When triclinic C3Br6 (P-1, #2) is calculated with rVV10, the volume is 24.9 Å³/atom.

When hexagonal MgHfTe2 (P63/mmc, #194) is calculated with mBEEF, the volume is 24.4 Å³/atom.

We ran r²SCAN-L on C15 NbCo2 (Fd-3m, #227) (-2.4% uniaxial strain along [111]) and found that its volume is 12.4 Å³/atom. In the lab, unstrained NbCo2 (Fd-3m) shows a volume of 12.95 Å³/atom (diffraction).

We ran GFN1-xTB (tight binding) on trigonal GeC (P3m1, #156) and found that its volume is 12.4 Å³/atom.

We ran SevenNet-l3i5 (machine-learned potential) on hexagonal NbRu2 (P63/mmc, #194) and found that its volume is 15.4 Å³/atom.

When orthorhombic RuIr3O8 (Immm, #71) (-3% biaxial strain in the (100) plane) is calculated with PET-MAD-S 1.6 (machine-learned potential), the volume is 10.1 Å³/atom.

When triclinic C8H6BrN3O2 (P-1, #2) is calculated with r²SCAN+D3(BJ), the volume is 10.7 Å³/atom. In the lab, it shows a volume of 11.27 Å³/atom (298 K, diffraction).

We ran r²SCAN+rVV10 on SrAg2C2O6 (P-3) and found that its volume is 13.9 Å³/atom.